Task: estimate the DFT-PBEsol result for NiPtAl2 in I-4m2 (on the lattice of NiCuAl2).
Answer: net magnetic moment 0.00 μB/atom

Task: estimate the r²SCAN+rVV10 result for TaMnS₄ in P2/m, monoclinic.
Answer: net magnetic moment 0.64 μB/atom

Q: What does HSE12s give for VO₂ (vanadium(IV) oxide) in Pnnm, orthorhombic (on the lattice of MnO2)?
A: The net magnetic moment is 0.33 μB/atom.

Q: What does WC give for PdNi₂Ga in P4/mmm, tetragonal (+1.6% biaxial strain in the (110) plane)?
A: The net magnetic moment is 0.18 μB/atom.

Task: estimate the DFT-HSE06 result for Mn₂CoAl in F4̄3m, cubic (-1.5% biaxial strain in the (110) plane) (remark: doubtful: the run may have ended in a false, metastable or unconverged electronic or spin state).
Answer: net magnetic moment 2.02 μB/atom
Experiment gives unstrained Mn2CoAl (F-43m) a saturation moment per atom of 0.4875 μB (polycrystal, 5 K, SQUID).

Q: What does PBEsol+SOC give for Gd₃MoO₆ in R3̄, rhombohedral (remark: doubtful)?
A: The net magnetic moment is 2.09 μB/atom.

Q: What does DFT-r2SCAN give for Sr₂Au₂NiO₂Se₂ in I4/mmm, tetragonal (on the lattice of Sr2Ag2NiO2Se2)?
A: The net magnetic moment is 0.19 μB/atom.

Q: What does DFT-HSE06 give for MnFeNi4Cu2N2 in I4/mmm (remark: not the ground state)?
A: The net magnetic moment is 0.92 μB/atom.

Q: What does DFT (LDA) give for Ru₅Al₂ in R3̄m, rhombohedral (on the lattice of Fe5Al2)?
A: The net magnetic moment is 0.11 μB/atom.

Q: What does optB86b-vdW give for Hf₂MnN in Cmcm, orthorhombic?
A: The net magnetic moment is 0.85 μB/atom.

Q: What does r²SCAN-L give for RuSeF in P3m1, trigonal (on the lattice of RuSF)?
A: The net magnetic moment is 0.33 μB/atom.

Q: What does DFT-r2SCAN give for Cs2CoCl5F in I4mm?
A: The net magnetic moment is 0.11 μB/atom.